We ran DFT-PBEsol on CdGaPSe [R3m] and found that its volume per atom is 23.6 Å³/atom.

When Mg2ZnTe3 [Cc] is calculated with DFT-HSE06, the volume per atom is 32.1 Å³/atom.

When NaCl-type indium monotelluride is calculated with DFT-PBEsol, the volume per atom is 29.2 Å³/atom. When it is measured, the volume is 29.22 Å³/atom (diffraction).

When CoPt5 [P4/mmm] is calculated with DFT-r2SCAN, the volume per atom is 14.7 Å³/atom.

When ordered Mg0.5Zn0.5Se0.75Te0.25 [Cm] is calculated with HSEsol, the volume per atom is 25.5 Å³/atom.

We ran DFT-r2SCAN on NiZnGe [Imma] and found that its volume per atom is 14.8 Å³/atom.

We ran DFT-PBEsol on NbSi [Cmcm] and found that its volume per atom is 15.1 Å³/atom.

When hcp gold (uniaxially strained by -0.5% along [11-20]) is calculated with EAM (force field), the volume per atom is 16.8 Å³/atom. Measurements on unstrained Au (P63/mmc) find a volume of 17.77 Å³/atom (diffraction).